DFT results

Formula & Space group & Case & experimental value & Theory & Calculated band gap [eV] \\
\hline
Ag$_2$GaInTe$_4$ & I-4, tetragonal & - & AgGa0.5In0.5Te2 (alloy, I-42d): band gap = 1.14 eV (film, optical absorption) & DFT (LDA) & 0.19 \\
Al$_2$BN$_3$ & - & sheet, strained -2% along both in-plane axes & - & PBE+D3 & 3.92 \\
CrO$_{6}$RbV & Imma & - & - & B3LYP & 1.94 \\
boron nitride & F-43m, cubic & at 3 gigapascals & BN (cubic, F-43m) at ambient pressure: band gap = 6.4 eV & DFT (LDA) & 4.37 \\